Computed values

## Pb3SiC2 [P3m1]
rVV10 results
volume per atom: 22 A^3/atom

## Sb2Te3 [Immm, orthorhombic]
DFT-PBEsol results
volume per atom: 31 A^3/atom
lab value: Sb2Te3 (R-3m): volume 31.97 Å³/atom (302 K, diffraction)

## PbSiGe2 [P3m1, trigonal]
DFT-PBEsol results
volume per atom: 26 A^3/atom

## Mg2HgZnO4 [P4/mmm, tetragonal], (100) in-plane biaxial strain of +0.5%
MACE-MPA-0 (machine-learned potential) results
volume per atom: 12 A^3/atom